We ran MN12-SX on hexagonal VSe (#194) (uniaxially strained by +2% along [0001]) (remark: not the ground state) and found that its calculated energy band gap is 2.45 eV.
Experiment gives InP (P63mc) a band gap of 1.42 eV (nanostructure, 300 K, photoluminescence). We ran r2SCAN0 on WZ InP (uniaxially strained by +0.75% along [11̄00]) and found that its calculated energy band gap is 2.42 eV.